Simulation summary

We ran r2SCAN on Pt2IrNiSi4 in Pm and found that its ΔE_f is -0.68 eV atom⁻¹.
We ran PBEsol on ordered Ga0.2Al0.8N in No. 87 (-4.5% uniaxial strain along [100]) and found that its harmonic mean of the directional hole effective masses is 0.584 m_0, its strain energy per atom is 24.27 meV per atom and its uniaxial tensile stress (negative in compression) is -21.41 GPa.
When Ag3Pt12Sn in No. 123 is calculated with PBEsol, the calculated E_gap is 0.00 eV.
We ran LDA on Ge2NbNi3 in No. 194 and found that its DOS within ~0.4 eV of E_F is 0.656 states/eV per atom.
When As2Ga5NP2 in No. 160 is calculated with PBEsol, the ΔE_f is -0.23 eV atom⁻¹.
When thiophosphoryl trifluoride in No. 31 (at 6 GPa) is calculated with HLE17, the calculated E_gap is 5.20 eV.
When alpha-Al4C4Si (-1% uniaxial strain along [0001]) is calculated with r2SCAN, the calculated lowest direct bandgap is 2.128 eV. When unstrained Al4C4Si (hexagonal wurtzite-type Al4C4Si, P63mc) is measured, the smallest direct gap is 3.2 eV (phase modulated spectroscopic ellipsometry).
When SiSb3 in R-3m is calculated with r2SCAN, the ΔE_f is 0.22 eV atom⁻¹.
We ran BEEF-vdW on MoNi2Ru2Si6Ta in No. 8 (+1% uniaxial strain along [001]) and found that its mean atomic volume is 15.2 Å3/atom.
When Al4CN2S in No. 121 is calculated with r2SCAN, the Voigt–Reuss–Hill shear modulus is 100.3 GPa, the aggregate Young's modulus Y (VRH) is 248.9 GPa, the elastic tensor component C11 is 249.7 GPa, the elastic tensor component C12 is 115.8 GPa and the elastic tensor component C13 is 120.8 GPa.
We ran HSE06 on hexagonal molybdenum monophosphide (+1% biaxial strain in the (11-20) plane) and found that its mean atomic volume is 14.3 Å3/atom. Experiment gives unstrained MoP (P-6m2) a volume of 14.35 Å³/atom (diffraction).
We ran r2SCAN+D3(BJ) on HfGeSeTe3 in Cmc21 (at 2 GPa) and found that its longest center-to-vertex distance in the Hf coordination polyhedron is 2.986 Å and its relative volume variation is -6.473 %.
When Au2GeSe3 in No. 36 (+1.5% biaxial strain in the (100) plane) is calculated with M06-SX, the calculated lowest direct bandgap is 2.085 eV.
We ran MACE-MPA-0 (machine-learned potential) on zinc(II) selenide in No. 136 (-0.75% biaxial strain in the (100) plane) and found that its mean atomic volume is 24.9 Å3/atom. As measured, unstrained ZnSe (F-43m) has a volume of 22.55 Å³/atom (diffraction).
When Mn2CoInN in P4/mmm is calculated with PBEsol, the mean atomic volume is 11.2 Å3/atom.
When zirconium orthosilicate in No. 65 is calculated with PBEsol, the mean atomic volume is 10.3 Å3/atom. Experiment gives ZrSiO4 (I41/amd) a volume of 10.95 Å³/atom (diffraction).
We ran r2SCAN on Al5As4In2P3 in No. 160 and found that its CBM effective mass is 0.34 m_0.
We ran PBEsol on SbTa5 in No. 10 and found that its softest optical mode frequency at q = 0 (negative if unstable) is 59.07 cm⁻¹.
We ran MACE-MPA-0 (machine-learned potential) on Al3Ir2Pt in No. 65 (remark: without LO-TO splitting) and found that its top zone-centre optical mode is 315 cm⁻¹.
When ordered Cd0.125Zn0.875S in No. 156 is calculated with HSE06, the density is 4.155 g/cm3, the mean nearest-neighbour distance is 2.360 Å, the cell length a is 3.870 Å, the lattice parameter c is 25.47 Å and the mean distance d_avg of the 4 nearest atoms from the S site is 2.377 Å.
When Si2TiW in No. 31 (-2.4% biaxial strain in the (010) plane) is calculated with PET-MAD-S 1.6 (machine-learned potential) (remark: doubtful: it relaxed to a cell whose proportions differ from the given one's by over 8%), the strain energy per atom is 17.25 meV per atom and the average in-plane stress (tensile positive) is -8.121 GPa.
When ordered PtGe0.5Sn0.5 in No. 43 is calculated with SOGGA, the DOS within ~0.4 eV of E_F is 0.387 states/eV per atom.
We ran PBEsol on Ge6NbV2 in No. 21 (-0.75% biaxial strain in the (010) plane) and found that its DOS within ~0.2 eV of E_F is 0.554 states/eV per atom, its strain energy per atom is 2.060 meV per atom and its average in-plane stress (tensile positive) is -2.892 GPa.
When C5H4Br2OS2 in No. 15 is calculated with r2SCAN+D3(BJ), the CBM effective mass is 2.14 m_0.
We ran r2SCAN on AGS in No. 156 and found that its mean atomic volume is 18.9 Å3/atom. In experiments on AgGaS2 (I-42d), the volume is 21.15 Å³/atom (diffraction).
We ran PBEsol on In4IrPt3Sr2 in No. 115 (on the lattice of Sr2IrPt3Al4) and found that its B_0 is 191 GPa.
When SrPdAs in P-6m2 (on the lattice of BaPdAs) is calculated with sX-LDA, the calculated E_gap is 0.00 eV.
We ran MACE-MPA-0+D3(BJ) (machine-learned potential) on zirconium tungstate in No. 164 and found that its mean atomic volume is 17.7 Å3/atom. Measurements on ZrW2O8 (P213) find a volume of 17.44 Å³/atom (diffraction).
We ran PBE0 on lanthanum stannate pyrochlore (+2.25% shear strain between [001] and [110]) and found that its calculated lowest direct bandgap is 5.192 eV. In experiments on unstrained La2Sn2O7 (pyrochlore, Fd-3m), the band gap is 4.5 eV.
We ran mBEEF on Ge2LaMnPt in No. 119 (-2% biaxial strain in the (001) plane) and found that its net magnetization is 0.00 Bohr magnetons per atom.
We ran N12 on CrAs2 in Pnn2 (at 2.5 GPa) and found that its mean atomic volume is 15.7 Å3/atom.
When chalcopyrite silver aluminum disulfide is calculated with HSE06, the cell length a is 5.738 Å, the lattice parameter c is 10.38 Å, the density is 3.867 g/cm3, the mean nearest-neighbour distance is 2.338 Å, the minimum first-shell distance around S is 2.259 Å and the longest center-to-vertex distance in the S coordination polyhedron is 2.577 Å. Measurements on it find a = 5.707, c = 10.28 Å (chalcopyrite, 298 K) and a density of 3.94 g/cm³ (chalcopyrite).